DFT results

At the PBE0 level, In2Ga2AlP2As3 in Cm, #8 shows a computed band gap of 2.09 eV. According to PBE, a sheet of LiSbSe2 has an ionization potential of 4.50 eV. At the PBE+D3(BJ) level, a neutral tungsten monovacancy (VW) (site 1 of 2) in TaW2MoSe8 in Pmm2, #25 (cell size N_atoms = 24) shows a density of states within about 0.4 eV of the Fermi level of 0.273 states/eV per atom. According to SevenNet-0 (machine-learned potential), FeB-type ZrSi(001) surface (10.6 Å thick) has a surface energy of 2.11 J/m2. According to r2SCAN, Al3PAs2 in I-4m2, #119 (remark: doubtful) has an electron effective mass of 0.33 m_e. According to PBE, the (001) surface of MnP-type MoAs in Pnma (12.8 Å film) has a density of states within about 0.2 eV of the Fermi level of 0.753 states/eV per atom. At the HSEsol level, the neutral carbon self-interstitial (C_i) in smithsonite (ZnCO3) (cell size N_atoms = 40) shows a computed widest gap near the Fermi level of 3.636 eV and a computed gap between filled and empty levels of 3.636 eV. According to PBEsol, a neutral H interstitial in hexagonal ReB2 in P63/mmc (24-atom cell) has a density of states within about 0.4 eV of the Fermi level of 0.190 states/eV per atom. According to WC, Cd2ZnS2Se(100) surface in Imm2, #44 (6.1 Å thick) has a computed smallest direct gap of 2.061 eV. At the PBEsol level, substitutional indium on the magnesium site (InMg) in ordered Mg0.5Zn0.5O in P3m1, #156 (1 out of 9) shows a computed widest gap near the Fermi level of 1.316 eV and a computed gap between filled and empty levels of 0.000 eV. As measured, Mg0.5Zn0.5O (alloy, P63mc) has a band gap of 4.5 eV (film). At the PBE level, the (010) surface of AlBNP in Cm (6.1 Å film) shows an ionization potential of 4.95 eV. According to r2SCAN, ordered Cs0.25K0.75Cl in Im-3m, #229 has a formation energy of -2.15 eV/atom.